Calculated properties

Crystal, Space group, Case, Functional, Remark, Result, lab value
Ba2PSbTe6, Fm-3m, -, DFT (LDA), -, computed VBM–CBM gap 0.00 eV, -
Sn2S3Se, P3m1, +1% biaxial strain parallel to (0001), PET-MAD-S 1.6+D3(BJ) (machine-learned potential), -, total energy per atom referenced to zero strain 2.134 meV/atom; average in-plane stress (σ_xx + σ_yy)/2 (tensile > 0) 1.458 GPa, -
rutile MnF2, P42/mnm, -, PET-OMat-S (machine-learned potential), -, mean atomic volume 13.8 Å^3/atom, volume 13.11 Å³/atom (diffraction)
PtNi3GeSi3, Pm, +1.6% biaxial strain parallel to (001), rVV10, -, electronic DOS in a window of about ±0.2 eV centered on the Fermi energy 0.331 states/eV per atom; total energy per atom referenced to zero strain 4.687 meV/atom; average in-plane stress (σ_xx + σ_yy)/2 (tensile > 0) 3.374 GPa, -
ScTeCl, -, "two-dimensional structure, -2% uniaxial strain along the shortest lattice vector", DFT-PBEsol, -, electron band mass 0.92 m₀, -
CsNaSn2Cl6, P4/mmm, -, DFT-PBEsol, -, E_form -1.33 eV per atom, -
cubic strontium titanium trioxide, -, -3% biaxial strain parallel to (001), DFT-PBE, -, total energy per atom referenced to zero strain 27.19 meV/atom; average in-plane stress (σ_xx + σ_yy)/2 (tensile > 0) -12.35 GPa, -
BaAl2B2O7, R32, -, DFT (r2SCAN), -, mean atomic volume 14.9 Å^3/atom, -
MnFe2Pt4Pd5, Pmmm, keeping the MnFe2Pt4Ni5 lattice, DFT-PBEsol, -, average nearest-neighbor distance 2.584 Å; average distance from the Pd site to its 12 nearest neighbors 2.600 Å, -
WMoP2I2, Pmc2_1, at a pressure of 1 GPa, DFT (LDA), -, electronic DOS in a window of about ±0.4 eV centered on the Fermi energy 0.595 states/eV per atom, -
InGa2N3, I-4m2, -1% biaxial strain parallel to (001), PBE+D3, -, computed VBM–CBM gap 0.76 eV, -
NaAgSe, I4/mmm, -, HSE06@PBE, -, computed VBM–CBM gap 2.43 eV, -
Mg2Sc2AlGaO8, Pm, "+1.6% uniaxial strain along [100], other dimensions held", DFT (LDA), -, computed VBM–CBM gap 3.71 eV, -
InGaS3, C2/m, +2% biaxial strain parallel to (100), DFT-PBE, -, total energy per atom referenced to zero strain 3.883 meV/atom; average in-plane stress (σ_xx + σ_yy)/2 (tensile > 0) 1.426 GPa, -
hexagonal WC, P-6m2, "+1% biaxial strain in the (0001) plane, other dimensions held", DFT (r2SCAN), -, electronic DOS in a window of about ±0.2 eV centered on the Fermi energy 0.137 states/eV per atom; total energy per atom referenced to zero strain 6.106 meV/atom; average in-plane stress (σ_xx + σ_yy)/2 (tensile > 0) 9.205 GPa, -
ZrHf3N4, Cmmm, keeping the ZrTi3N4 lattice, DFT-PBE, -, average nearest-neighbor distance 2.161 Å; average distance from the Hf site to its 6 nearest neighbors 2.166 Å, -
Mg3ZnO4, R-3m, -0.75% biaxial strain parallel to (10-10), PET-OMat-S+D3(BJ) (machine-learned potential), -, mean atomic volume 9.4 Å^3/atom, -
B2 PtZr, -, -, DFT-PBE, -, E_form -0.92 eV per atom, PtZr (Cmcm): formation enthalpy -190 kJ/mol
Ti2Sn3O10, Cmmm, -, DFT-PBE, -, E_form -2.15 eV per atom, -
Co2Si-type dinickel germanide, -, -, DFT (r2SCAN), -, mean atomic volume 11.6 Å^3/atom, -
In4TeSe2S, P3m1, -, PBE+D4, -, elastic tensor component C33 40.88 GPa; elastic tensor component C44 9.61 GPa; Poisson's ratio from the Hill-averaged bulk and shear moduli 0.280, -
IrCoAl2, P4/mmm, "+2.4% uniaxial strain along [100], other dimensions held", DFT-PBE, -, net spin moment 0.07 μB per atom, -
YScN2, P4/mmm, -, PET-MAD-S 1.6 (machine-learned potential), -, elastic tensor component C44 138.1 GPa; Poisson's ratio from the Hill-averaged bulk and shear moduli 0.172; aggregate compressional wave velocity V_P 8.187 km s⁻¹; transverse sound velocity v_t of the polycrystalline aggregate 5.154 km s⁻¹; Θ_D (elastic) 715.7 K, -
LiTa2O5, Cmcm, -, RPBE, doubtful: it includes the strain energy of another functional's geometry, E_form -2.28 eV per atom, -
CoNi3O4, P2/m, -, PBE+U, -, maximum local spin moment 2.618 Bohr magnetons, -
Zr2GeSiO8, I-4, +2% biaxial strain in the (100) plane, DFT-PBE, -, mean atomic volume 10.7 Å^3/atom, -
In4Se3S, P3m1, -, PBE+D3(BJ), -, length of lattice vector a 3.985 Å; c 16.42 Å; density 5.354 g/cm^3; average nearest-neighbor distance 2.624 Å, -
LiMg14Hf, Amm2, -, DFT-PBEsol, -, mean atomic volume 22.1 Å^3/atom, -
MoSSe, P-6m2, at a pressure of 1 GPa, PBE+D3(BJ), -, mean atomic volume 18.1 Å^3/atom, -
Au2ScGaSe4, P-3m1, -, DFT-PBE, without LO-TO splitting, highest Γ-point phonon frequency 287 cm^-1, -
HgZnSSe, P3m1, "(0001) plane strained biaxially by -4.5%, remaining dimensions unchanged", DFT-PBE, -, total energy per atom referenced to zero strain 40.20 meV/atom; average in-plane stress (σ_xx + σ_yy)/2 (tensile > 0) -6.108 GPa, -
VRuSi, P31m, -, DFT (LDA), doubtful: it includes the strain energy of another functional's geometry, E_form -0.48 eV per atom, -